First-principles data

At the GGA-PBEsol level, Ti5N (space group C2/c) shows a volume of 14.6 Å^3/atom. At the HSE level, rhombohedral BaBiO3 (space group R-3, rhombohedral) shows a volume of 16.4 Å^3/atom. Measurements on BaBiO3 (R-3) find a volume of 16.58 Å³/atom (diffraction). At the GGA-PBEsol level, PdSe (space group R3m, rhombohedral) shows a volume of 18.6 Å^3/atom. Measurements on PdSe (P42/mbc) find a volume of 19.50 Å³/atom (153 K, diffraction). According to PET-OMat-S (machine-learned potential), TiTaO4 (space group P2/c, monoclinic) has a volume of 11.4 Å^3/atom.